First-principles data

defect chalcopyrite ZnAl2Se4; GGA-PBE; conduction-band effective mass 0.18 mₑ
CdZnSSe [P3m1], neutral S_i defect, 36-atom supercell; PBE0; theoretical largest gap near E_F 2.572 eV; theoretical occupied-unoccupied gap 2.572 eV; vs expt.: Cd0.5Zn0.5S0.5Se0.5 (wurtzite, P63mc): band gap 2.45 eV (film, 300 K, optical transmission)
NiSe2 [Pa-3], P_Se defect, 1 out of 16; GGA-PBEsol; energy of substitution -0.02 eV
wurtzite InAs; HSE; theoretical largest gap near E_F 0.616 eV; theoretical occupied-unoccupied gap 0.616 eV; vs expt.: InAs (wurtzite, P63mc): band gap 0.48 eV (nanostructure, 10 K, polarized photocurrent spectroscopy)
YVO4 [I4_1/amd], neutral vanadium antisite on the Y site, 36-atom supercell; GGA-PBE; theoretical largest gap near E_F 1.512 eV; theoretical occupied-unoccupied gap 0.816 eV; vs expt.: undoped YVO4 (I41/amd): band gap 3.8 eV
NaCd3 [Fm-3m]; MACE-MPA-0 (machine-learned potential); modulus of rigidity (Hill average) 9.18 GPa; polycrystalline Young's modulus (Hill) 24.78 GPa; elastic stiffness coefficient c11 29.62 GPa; elastic stiffness coefficient c12 26.56 GPa; elastic stiffness coefficient c44 23.76 GPa; Poisson's ratio from the Hill-averaged bulk and shear moduli 0.350
MgCoF4 [Cmmm]; PET-OMat-S (machine-learned potential); softest optical mode frequency at q = 0 (negative if unstable) 39.30 cm-1
Si2CGe(10-10) slab [P6_3mc], film 14.7 angstroms in thickness; PBE+D3(BJ); vacuum work function 5.10 eV
Au, film with its surfaces parallel to the (111) planes, with a thickness of about 12 Å; DFT-LDA; a 2.866 Å; mean nearest-neighbour distance 2.860 Å; thickness between the outermost atoms 9.358 Å
Hf3Ge3N8 [Imm2], O_N defect (next to 2 Ge and 2 Hf), 1 out of 16; r²SCAN; a 5.955 Å; lattice parameter b 6.307 Å; unit-cell parameter c 8.972 Å; average of the 4 shortest interatomic distances from the doping site 2.144 Å; per-atom volume change ΔV/V_0 0.446 %
Hf2TaWC3 [R3m], Zr_Ta defect, 1 out of 4; GGA-PBE; a 3.202 Å; unit-cell parameter c 30.84 Å; average of the 6 shortest interatomic distances from the doping site 2.294 Å; per-atom volume change ΔV/V_0 1.147 %
hcp Os; GGA-PBE; V/N 14.3 Å3/atom; vs expt.: volume 13.98 Å³/atom (diffraction)